r2SCAN+SOC run on rock salt SnSe in Fm-3m, No. 225 finished: volume = 27.3 Å³ per atom [experiment: volume = 27.27 Å³/atom (diffraction)]
LDA run on Sr2TiNbO6 in P4/mmm, No. 123, neutral O vacancy (V(O)) (next to 1 Nb and 1 Ti), 30-atom host supercell finished: density of states within about 0.4 eV of the Fermi level = 0.299 states/eV per atom
SCAN run on ordered Ba3Si0.5Ge0.5O5 in I-42m, No. 121 (remark: doubtful) finished: hole mass (harmonic mean over directions) = 1.185 m_e
PBEsol run on B11 TiCu(101) surface, 13.8 Å thick layer finished: work function = 4.37 eV
PET-OMat-S (machine-learned potential) run on CoNi2Cu(110) surface in P4mm, No. 99, 7.1 Å thick layer finished: surface energy = 2.26 J/m²
PBEsol run on In3PAsSb in Cm (remark: doubtful) finished: shear modulus (Hill average) = 25.59 GPa, Young's modulus (Hill average) = 66.24 GPa, Poisson's ratio (Hill average) = 0.294, Vickers hardness (empirical estimate) = 3.864 GPa, longitudinal speed of sound in a polycrystal = 4.025 km/s, transverse speed of sound in a polycrystal = 2.173 km/s
r²SCAN run on ThSc in P4/mmm, No. 123 finished: density = 8.059 g/cm³, mean distance to the nearest neighbour = 3.399 Å, mean distance from Th to its 12 nearest neighbours = 3.433 Å, mean distance from Sc to its 12 nearest neighbours = 3.433 Å
LDA run on TiVGe2Si2 in C2 (remark: doubtful: it includes the strain energy of another functional's geometry) finished: formation energy = -0.46 eV per atom